Computed values

K2Mg3SiP4 (C222)
functional: phonons at Γ and the response to a field (r2SCAN)
zero-frequency dielectric constant ε(0) given to AMSET: 12.4
effective polar-optical-phonon (POP) energy: 23 meV

Sr4HfO6 (R-3c)
functional: HSE06
highest principal lattice thermal conductivity at 300 K from the Peierls–Boltzmann equation with the HSE06 hybrid functional: 3.38 W/m·K

Ag3AsS4 (Pmn21)
functional: MPB, on r2SCAN with the gap of HSE06
smallest distance between the centers of two waveguides for 1550 nm light: 1452 nm

CuNbO3 (C2/m), element: O, site: O2
functional: the Bethe-Salpeter equation for an X-ray absorption spectrum (on r2SCAN's bands)
remark: at one of O's 4 sites
X-ray absorption cross section at the first maximum of the oxygen K edge from the Bethe–Salpeter equation: 3.18 Mb

ilmenite-type NiMnO3
functional: r2SCAN+U
maximum on-site magnetic moment: 2.57 μB
volume magnetization μ_0M: 0.25 T
energy of the lowest non-ferromagnetic order relative to the ferromagnetic state: -62 meV per magnetic atom
experimental value: ordered moment = 2.2 μB (for Mn, neutron diffraction), saturation magnetisation = 0.126 T (ilmenite, 298 K)

MnInAlS4 (I-4)
functional: r²SCAN
remark: without LO-TO splitting
top zone-centre optical mode: 430 cm^-1

HfMoSb4 (Cm), (20-3) facet
functional: LDA
specific surface energy: 1.16 J/m2

Li2BaSiS4 (I-42m)
functional: r2SCAN+rVV10
largest longitudinal-mode acousto-optic figure of merit: 6.17 10⁻¹⁵ s³/kg
highest value of the Brillouin figure n⁷p²/(ρv): 339.7 10⁻⁹ m² s/kg
pressure coefficient of the mean refractive index: 12.91 10⁻³ per GPa
largest stress-optical coefficient: 10.1 per TPa

CaAu4Al2 (I4/mmm)
functional: r²SCAN
spin polarization of the current (negative for minority spin): 0.00 %
smallest principal value of the plasma frequency tensor: 4.97 eV
largest principal plasma frequency: 5.94 eV
ρ_0λ: 14.3 10⁻¹⁶ Ω m²
resistivity times electron mean free path along the axis where the product is smallest: 12.8 10⁻¹⁶ Ω m²
ρλ along the worst axis: 18.7 10⁻¹⁶ Ω m²

Sr3Sc4O9 (R3)
functional: r2SCAN+rVV10
magnetization M: 0.00 μB per atom

GaTa3O9 (Pmma)
functional: r²SCAN
magnetization M: 0.00 μB per atom

Ag2HfIn (Fm-3m)
functional: r²SCAN
calculated bandgap energy: 0.00 eV

orthorhombic YTiO3
functional: r²SCAN
atomic volume: 11.5 Å3/atom
experimental value: volume = 11.55 Å³/atom (293 K, diffraction)

Mg3In2S6 (C2/m), temperature: 300
functional: HSE06
lattice part of the thermal conductivity parallel to c at 300 K (Boltzmann transport theory, HSE06 hybrid DFT): 1.87 W/m·K

HgCdPCl (Pna21)
functional: HSE06 with spin-orbit coupling
calculated bandgap energy: 2.92 eV

ordered Ga0.5Al0.5N (P3m1)
functional: r²SCAN
atomic volume: 10.9 Å3/atom